Simulation summary

Q: What does r²SCAN+rVV10 give for CaAuSb (R3m, #160)?
A: The mean atomic volume is 25.6 Å³/atom.
In the lab, CaAuSb (P63/mmc) shows a volume of 23.85 Å³/atom (diffraction).

Q: What does r²SCAN+U give for Zn2MnSbO6 (P21/m, #11)?
A: The mean atomic volume is 10.4 Å³/atom.

Q: What does r²SCAN give for V3RuIr6 (P21/m, #11)?
A: The mean atomic volume is 13.8 Å³/atom.

Q: What does r²SCAN+rVV10 give for Na2SrPuBr8 (P2/m)?
A: The mean atomic volume is 33.3 Å³/atom.

Task: estimate the r²SCAN result for KNaTa2O6 (P4/mmm).
Answer: mean atomic volume 12.5 Å³/atom

Q: What does r²SCAN give for YNi3B2 (P6/mmm, #191)?
A: The mean atomic volume is 11.0 Å³/atom.

Q: What does r²SCAN give for YNiCu2 (R3m, #160)?
A: The mean atomic volume is 16.3 Å³/atom.

Q: What does r²SCAN give for Mg2PdCu (P4/mmm, #123)?
A: The mean atomic volume is 15.5 Å³/atom.